Computed values

r²SCAN predicts that N substituting for O (site 1 of 2) in SrCa2Cu3O6 (P2/m) (1 in 12) has a DOS within ~0.4 eV of EF of 0.284 states/eV per atom. MACE-MPA-0 (machine-learned potential) predicts that Pd2Ni3 (No. 71) has a bulk modulus K of 180 GPa. LDA predicts that a two-dimensional (2D) nanosheet of BN (No. 42) (3 layers thick) has an EA of 2.31 eV. As measured, BN (cubic, F-43m) has an electron affinity of -0.3 eV. HSEsol predicts that a substitutional carbon impurity at the nitrogen site in α-LiH2N (C doping level: 12.5%) (remark: doubtful) has a calculated largest Eg near the Fermi energy of 3.059 eV. GGA-PBEsol gives a neutral Ni vacancy (3-fold site) in Ni20B6Sn3 (Fm-3m) (29-atom cell) a maximum atom-resolved spin moment of 0.000 Bohr magnetons. r²SCAN gives the MnP-type WP(001) surface (12.5 Å thick) an average nearest-neighbor distance of 2.450 Å, a slab thickness between the outermost nuclei of 11.50 Å and a shortest interatomic distance of 2.413 Å. GGA-PBEsol gives TaWN2 (No. 156) a DOS within ~0.2 eV of EF of 0.784 states/eV per atom. PBE+D3 predicts that the Hg2ZnTe3(010) surface (No. 44) (20.6 Å thick) has an E_vac − E_VBM of 4.95 eV. LDA predicts that a (0001)-oriented film of Ag2Cu (~13 Å slab cut parallel to {111} of the cubic parent structure, with Mg occupying the outermost Ag sites) (remark: doubtful: the k-mesh, or the interpolation on it, may be too coarse) has a vacuum work function of 4.17 eV. MACE-MPA-0+D3(BJ) (machine-learned potential) predicts that BiSbSeTe2 (No. 12) has a V/N of 31.1 Å³ per atom. rev-vdW-DF2 gives As (Cmce) a V/N of 22.9 Å³ per atom. Measurements on it find a volume of 22.43 Å³/atom (diffraction). GGA-PBEsol predicts that the neutral yttrium vacancy in YScN2 (No. 123) (supercell of 32 atoms) (remark: doubtful: the moment doesn't fit the electron count, so bands are partly filled on this k-mesh) has a M_tot per cell of 0.829 Bohr magnetons and a maximum atom-resolved spin moment of 0.085 Bohr magnetons. PW91 predicts that a sheet of HfSSe (remark: doubtful) has an E_vac − E_VBM of 6.58 eV. PBEsol+D3(BJ) predicts that the neutral vacancy in trigonal Te (+1% biaxial strain in the (0001) plane, 27-atom supercell) has a maximum atom-resolved spin moment of 0.001 Bohr magnetons. GGA-PBEsol gives the (10-10) surface of hcp Pd (P63/mmc) (11.8 Å film) a vacuum work function of 5.33 eV. Experimentally, Pd (Fm-3m) has a work function of 4.98 eV (mean value over faces). PBEsol+D3(BJ) predicts that the (101) surface of CsK (P4/mmm) (11.7 Å film) has a vacuum work function of 2.25 eV.